Calculations on orthorhombic SrAg2ZrS4 (space group Cmm2, No. 35) with DFT (r2SCAN) (remark: without LO-TO splitting) yield a highest zone-center phonon frequency of 347 cm⁻¹.
With SevenNet-l3i5 (machine-learned potential), we obtain for rhombohedral CuGaO2 (space group R3m, No. 160) (remark: without LO-TO splitting) a highest zone-center phonon frequency of 564 cm⁻¹. When CuGaO2 (rhombohedral delafossite, R-3m) is measured, the highest zone-centre phonon is 729 cm⁻¹ (Raman spectroscopy).
With DFT (r2SCAN), we obtain for hexagonal-diamond Ge (+2.4% biaxial strain in the (10-10) plane) (remark: without LO-TO splitting) a highest zone-center phonon frequency of 287 cm⁻¹. Measurements on unstrained Ge (4-layer polytype, P63/mmc) find a highest zone-centre phonon of 299 cm⁻¹ (powder, Raman).
Calculations on Hf2ZrTiSi4 (space group Pm) with PET-MAD-S 1.6 (machine-learned potential) (remark: without LO-TO splitting) yield a highest zone-center phonon frequency of 418 cm⁻¹.
Calculations on SrZn2N2 (space group P-3m1) with DFT (PBE) (remark: without LO-TO splitting) yield a highest zone-center phonon frequency of 439 cm⁻¹.
With PBE+D3(BJ)-ATM, we obtain for w-BN (space group P63mc) (remark: without LO-TO splitting) a highest zone-center phonon frequency of 1119 cm⁻¹. Measurements on BN (hexagonal, P63/mmc) find a highest zone-centre phonon of 1370 cm⁻¹ (Lorentz oscillator parameters from literature infrared data).
Calculations on orthorhombic HfZrO4 (space group Cmmm, No. 65) (-3% biaxial strain in the (001) plane, other dimensions held) with DFT (PBEsol) (remark: without LO-TO splitting) yield a highest zone-center phonon frequency of 860 cm⁻¹.
Calculations on orthorhombic Pb2SnTiO6 (space group Amm2, No. 38) with DFT (PBE) (remark: without LO-TO splitting) yield a highest zone-center phonon frequency of 752 cm⁻¹.
With DFT (PBEsol), we obtain for NiAs-type SnCu (+1% uniaxial strain along [0001]) (remark: without LO-TO splitting) a highest zone-center phonon frequency of 226 cm⁻¹.
With r²SCAN+D3(BJ)-ATM, we obtain for WS2 (space group P63/mmc) (remark: without LO-TO splitting) a highest zone-center phonon frequency of 443 cm⁻¹. In experiments on WS2 (P63/mmc), the highest zone-centre phonon is 438.3 cm⁻¹ (powder, 300 K, infrared reflectance).
With optB88-vdW, we obtain for graphite (C) (space group P63/mmc, No. 194) (remark: without LO-TO splitting) a highest zone-center phonon frequency of 1575 cm⁻¹. In experiments on it, the highest zone-centre phonon is 1588 cm⁻¹ (hexagonal graphite, infrared spectroscopy).
Calculations on Al2PAs (space group P3m1) (-1% uniaxial strain along [0001]) with DFT (PBEsol) (remark: without LO-TO splitting) yield a highest zone-center phonon frequency of 418 cm⁻¹.
Calculations on ZrTi (space group Pm-3m) (on the lattice of ZrRh) with PET-OMat-S (machine-learned potential) (remark: without LO-TO splitting) yield a highest zone-center phonon frequency of 240 cm⁻¹.
With DFT (PBEsol), we obtain for tetragonal TiTaRu2 (space group P4/mmm, No. 123) (at 2 GPa) (remark: without LO-TO splitting) a highest zone-center phonon frequency of 278 cm⁻¹.
With rev-vdW-DF2, we obtain for rhombohedral BiSbTe3 (space group R3m, No. 160) (remark: without LO-TO splitting) a highest zone-center phonon frequency of 154 cm⁻¹. Experimentally, BiSbTe3 (alloy, R-3m) has a highest zone-centre phonon of 155.5 cm⁻¹ (Raman).
With DFT (PBE), we obtain for W (space group P63/mmc) (remark: without LO-TO splitting) a highest zone-center phonon frequency of 209 cm⁻¹.